Simulation summary

When aluminum orthoniobate [Cmmm] (-3% uniaxial strain parallel to [100]) is calculated with SCAN, the calculated smallest direct gap is 1.967 eV.
We ran HSE06 hybrid DFT on ZrSn2C3 [Imm2] and found that its calculated smallest direct gap is 1.989 eV.
When Sc2GaN3 [I4/mmm] (+2% biaxial strain in the (001) plane, other dimensions held) is calculated with EV93, the calculated smallest direct gap is 0.776 eV.
When KLi2SbS4 [I-42m] is calculated with HISS, the calculated smallest direct gap is 3.783 eV.
We ran HSE06 hybrid DFT on LiIBr2 [P63/mmc] and found that its calculated smallest direct gap is 1.885 eV, its hole mass (harmonic mean over directions) is 1.196 m_e, its elastic constant C11 is 19.00 GPa, its elastic constant C12 is 7.96 GPa, its elastic constant C13 is 10.23 GPa and its elastic constant C33 is 86.02 GPa.
When zirconium trisulphide [P21/m] (+0.75% uniaxial strain parallel to [100]) is calculated with HSE06+D3(BJ), the calculated smallest direct gap is 2.012 eV, the energy relative to the unstrained cell is 0.360 meV/atom and the uniaxial stress, positive in tension is 0.873 GPa. Experimentally, unstrained ZrS3 (ZrSe3 type, P21/m) has a smallest direct gap of 2.57 eV (single crystal, E perpendicular to b, optical absorption).
When Cd3Hg2STe4 [R3m] is calculated with r²SCANh+SOC, the calculated smallest direct gap is 0.408 eV.
When α-V2O5 [Pmmn] (-1% biaxial strain in the (001) plane) is calculated with DFT-LDA, the calculated smallest direct gap is 2.120 eV. Experimentally, unstrained V2O5 (Pmmn) has a smallest direct gap of 2.3 eV (powder, diffuse reflectance).
When LiCdPTe4 [I-4] is calculated with HSE06 hybrid DFT, the calculated smallest direct gap is 1.931 eV.
When Ba3SrNb2O9 [P-3m1] (-1.5% equibiaxial strain in (10-10)) is calculated with r2SCAN meta-GGA, the calculated smallest direct gap is 3.504 eV.
When ZrSnO4 [Pc] is calculated with DD-r²SCANH, the calculated smallest direct gap is 5.826 eV.
We ran r²SCAN+SOC on Sn2Se5 [C2/m] and found that its calculated smallest direct gap is 1.088 eV.
We ran HSE06 hybrid DFT on Sn5S2Se3 [I4/mmm] (cell parameters taken from Pb5S2Se3) (remark: doubtful: the cells may differ in a second way, such as a distortion that only some of them made, so their differences needn't come from the stated change) and found that its calculated smallest direct gap is 0.282 eV.
When CaGa2Se2Te2 [Cccm] is calculated with r2SCAN meta-GGA, the calculated smallest direct gap is 1.417 eV.
When Sc2InAlN4 [P4mm] is calculated with HISS, the calculated smallest direct gap is 2.064 eV and the hole mass (harmonic mean over directions) is 0.560 m_e.
We ran r2SCAN meta-GGA on rock salt gallium mononitride (-1% uniaxial strain parallel to [001]) and found that its calculated smallest direct gap is 3.342 eV. As measured, unstrained GaN (P63mc) has a band gap of 3.4 eV (bulk).
We ran DFT (PBEsol) on monoclinic disilver carbonate ([001], [010] shear strain component = +1.5%) and found that its calculated smallest direct gap is 1.168 eV.
We ran vdW-DF on gallium orthotantalate [C2/m] (cell parameters taken from InTaO4) and found that its calculated smallest direct gap is 3.757 eV.
We ran HISS on InSnS3 [P-31m] and found that its calculated smallest direct gap is 2.257 eV.
We ran HSE06 hybrid DFT on HfZrGe2O8 [I-4m2] and found that its calculated smallest direct gap is 6.291 eV.
We ran DD-RSH-CAM on Ba3Se2Te [P-3m1] and found that its calculated smallest direct gap is 3.217 eV.
We ran HSE06 hybrid DFT on CsKLi2S2 [P4mm] and found that its calculated smallest direct gap is 3.618 eV and its hole mass (harmonic mean over directions) is 1.075 m_e.
We ran HSE06 hybrid DFT on calcium metavanadate [C2/m] (-4.5% equibiaxial strain in (001)) and found that its calculated smallest direct gap is 4.680 eV.
When MgHfN2 [R-3m] (on the lattice of MgTiN2) is calculated with HSE06 hybrid DFT, the calculated smallest direct gap is 3.002 eV.